Rb2Pt3Se4 (space group Fmmm), Cl substituting for Se, 25% Cl by HSE06 => theoretical widest gap in the density of states around E$_F$ 0.757 eV, theoretical HOMO-LUMO energy gap ΔE$_{HL}$ 0.000 eV
ordered Sr$_{0.5}$Ca$_{1.5}$Zn (space group P4mm), Cu$_{\mathrm{Zn}}$ center (next to 4 Ca and 4 Sr), 1/8 substitution by OFR2 => near-Fermi-level density of states (DOS, window half-width ≈ 0.4 eV) 0.839 states/eV per atom
low-temperature monoclinic bismuth orthophosphate by DD-RSH-CAM => theoretical widest gap in the density of states around E$_F$ 6.590 eV, theoretical HOMO-LUMO energy gap ΔE$_{HL}$ 6.590 eV [experimental value: band gap 3.87 eV (powder, diffuse reflectance)]
Ag12Zn3Sn (space group P4/mmm), neutral Zn-on-Ag antisite (site 5 of 5), 32-atom cell by r2SCAN => average outward breathing displacement of the defect's nearest neighbours -0.027 Å, largest displacement of a host atom 0.113 Å
ZnRu$_4$V$_3$(11$\bar{2}$0) surface (space group R$\bar{3}$m), 8.4 Å thick by WC (remark: doubtful: it includes the strain energy of another functional's geometry) => E$_{surf}$ 2.92 J/m²
CoIr$_4$Ru$_4$, slab model of the (100) surface, ca. 8 Å thick, in the ordered crystal's own setting, outermost Ir sites occupied by Pt by PBEsol => magnetic moment 0.15 μB/atom
Ti$_2$Te (space group I4/mmm), H$_{\mathrm{i}}^{0}$ center, Ti-rich environment, 27 atoms per supercell by LDA (remark: doubtful: it includes the strain energy of another functional's geometry) => defect formation energy -0.69 eV
Tl$_2$BeSiTe$_4$(1 0 0) surface (space group I$\bar{4}$2m), 8.3 Å thick by HISS+SOC => theoretical E$_g$ 0.87 eV
Zn3S2Te (space group P3m1), (11-20) surface, 4.0 Å film by HISS => valence band maximum below the vacuum level 6.79 eV
GaCo$_2$Sc$_3$ (space group P4/mmm), Mn$_{\mathrm{Co}}$ center, 1/8 substitution by r2SCAN (remark: doubtful) => total magnetization of the cell 6.997 Bohr magnetons
PtCo$_2$ (space group Pnma) by PBEsol+SOC => near-Fermi-level density of states (DOS, window half-width ≈ 0.4 eV) 1.150 states/eV per atom, highest spin magnetic moment among all atomic sites 1.777 Bohr magnetons, maximum magnitude of the site-projected orbital moment 0.082 Bohr magnetons
SnZnCoRh(1 1 0) surface (space group F$\bar{4}$3m), 6.4 Å thick by HSE06 (remark: doubtful) => magnetic moment 0.45 μB/atom
magnesium boronitride(0001) surface (space group P6$_3$/m), 11.2 Å thick by sX-LDA => electron affinity χ 2.96 eV
In$_5$N$_3$P$_2$ (space group Cm), Hg$_{\mathrm{In}}$ center (site 3 of 5), 1/15 substitution by r2SCAN => near-Fermi-level density of states (DOS, window half-width ≈ 0.4 eV) 0.118 states/eV per atom
Ta4Nb5 (space group P-3m1), Hf substituting for Ta (next to 8 Nb), 1 in 16 by PBEsol => near-Fermi-level density of states (DOS, window half-width ≈ 0.4 eV) 1.372 states/eV per atom
Au$_2$Ag$_6$Li$_3$ (space group C2/m) by PBEsol => cell volume per atom 15.9 Å^3/atom